Calculated properties

PBEsol gives Cs2TlAlCl6 in Fm-3m, no. 225 (constrained to the Cs2TlRhCl6 lattice) a calculated minimum direct band gap of 3.929 eV. HSE06 predicts that CaHgPH in P63mc, no. 186 has a calculated minimum direct band gap of 1.492 eV. GW (G0W0 from r2SCAN) gives Ge3SiC4 in P-6m2, no. 187 (-1% uniaxial strain parallel to [11-20]) a calculated minimum direct band gap of 2.197 eV. When unstrained SnO (P4/nmm) is measured, the smallest direct gap is 2.5 eV. rVV10 gives α-SnO in P4/nmm, no. 129 (+2.4% uniaxial strain parallel to [110]) a calculated minimum direct band gap of 1.984 eV. evGW0@PBEsol predicts that Na2CdGeSe3Te in Cm, no. 8 has a calculated minimum direct band gap of 1.959 eV. HSE06 predicts that Y3Al3In2N8 in P2/m, no. 10 has a calculated minimum direct band gap of 3.185 eV. PBEsol gives MgAg2TiSe4 in I-4, no. 82 a calculated minimum direct band gap of 1.390 eV. HSE06+D3(BJ) predicts that Zr4SnS7Se3 in P3m1, no. 156 has a calculated minimum direct band gap of 1.835 eV. PBE0 predicts that Tl2PbBr4 in C2/m has a calculated minimum direct band gap of 3.567 eV. When unstrained ZnS (4H, P63mc) is measured, the band gap is 3.85 eV. PBEsol predicts that 4H-ZnS in P63mc, no. 186 (uniaxial strain ∥ [1-100]: -3%, transverse dimensions constant) has a calculated minimum direct band gap of 2.144 eV. PBE0-1/3 predicts that PbMg2Zn2SeTe4 in Cm, no. 8 has a calculated minimum direct band gap of 3.112 eV. Experiment gives Li3PO4 (Pnma) an optical gap of 8.16 eV (single crystal, 293 K, optical absorption edge at K = 100 cm-1). PBEsol predicts that β-Li3PO4 has a calculated minimum direct band gap of 6.060 eV.